First-principles data

Crystal, Space group, System, Theory, Remark, Result, experiment
ZrTa2CN2, I4mm, -, PET-MAD-S 1.6 (machine-learned potential), -, cell volume per atom 11.4 Å³ per atom, -
Zr3Ta2Al, Cmmm, -, DFT (LDA), doubtful: it includes the strain energy of another functional's geometry, enthalpy of formation -0.02 eV/atom, -
ZrTa2Ti3, P4/mmm, -, DFT-r2SCAN, -, ρλ along the c-axis 10.71 10⁻¹⁶ Ω m², -
Sc2AuAg, P4/mmm, -, DFT (LDA), -, calculated band-gap energy 0.00 eV, -
Ga5P3As2, Imm2, -, DFT-PBEsol, -, bulk modulus B0 78 GPa, -
MgLu2GeO6, R-3, -, DFT-PBEsol, -, crystal density 8.269 g/cc; avg. NN distance rNN 1.965 Å; lattice parameter a 5.396 Å; c lattice constant 12.97 Å; average distance from the Lu site to its 3 nearest neighbors 2.167 Å, -
RaMgBiH, P3m1, -, DFT-HSE06, -, crystal density 6.759 g/cc; avg. NN distance rNN 2.384 Å; lattice parameter a 4.878 Å; c lattice constant 5.488 Å; average distance from the Bi site to its 3 nearest neighbors 2.878 Å, -
Sn2STe, Pmn21, -, DFT (LDA), -, calculated band-gap energy 0.37 eV, -
Sr2CdAu, Amm2, on the lattice of Sr2MgAu, DFT-PBEsol, -, ρ(300 K) 26.4 μΩ cm, -
Mo4WRu, P4/mmm, -, HSE12s, -, electronic density of states near the Fermi level (within about 0.2 eV) 0.716 states/eV per atom, -
PbCd2SSe2, P3m1, -, DFT-HSE06, -, "calculated direct gap Eg,dir 1.597 eV", -
NbCoPd, Imm2, -, DFT-HSE06, doubtful, electronic density of states near the Fermi level (within about 0.4 eV) 0.357 states/eV per atom; Γ-point frequency of the computational cell's topmost phonon branch 240.4 1/cm, -
TiSe2Br2, C2/m, -, HSE06+D3, -, calculated band-gap energy 1.79 eV, -
Li2SnF6 (lithium hexafluorostannate), P-31m, -, DFT-PBEsol, without LO-TO splitting, highest Γ-point phonon frequency 550 1/cm, -
HgSn4SeTe4, I4mm, -, MN15-L, -, electronic density of states near the Fermi level (within about 0.2 eV) 0.281 states/eV per atom, -
Ag2HgSnSe3S, Cm, -, DFT-HSE06, -, hole effective mass (harmonic mean over directions) 0.198 m₀; energy relative to the composition-weighted average of Ag2HgSnS4 and Ag2HgSnSe4 in their I-42m forms 1.239 meV/atom, -
Ca2ScRuO6, Fm-3m, -, r²SCAN+SOC, not the ground state, calculated band-gap energy 0.47 eV, -
SrIr2B2N, I4/mmm, at 5 GPa, DFT-HSE06, -, cell volume per atom 12.3 Å³ per atom, -
Cs2KIrBr6, Fm-3m, -, rev-vdW-DF2, -, conduction-band effective mass 0.59 m₀, -
NaClF6, R-3, -, PBE0-1/3, -, calculated band-gap energy 5.64 eV, -
wurtzite InP, P63mc, -, DFT-HSE06, -, calculated band-gap energy 1.47 eV, "InP (P63mc): band gap = 1.42 eV (nanostructure, 300 K, photoluminescence)"
CrB-type YGe, -, -, DFT-PBEsol, -, cell volume per atom 22.0 Å³ per atom, -
NbMoTe4, P-6m2, -, DFT (LDA), -, cell volume per atom 24.2 Å³ per atom, -
CuSiO3 (copper metasilicate), Pmma, -1% biaxial strain in the (001) plane, HSE06+D3(BJ), not the ground state, largest on-site spin moment 0.776 μB; strain energy Es 1.386 meV/atom; ⟨σ∥⟩ (tension positive) -1.986 GPa, -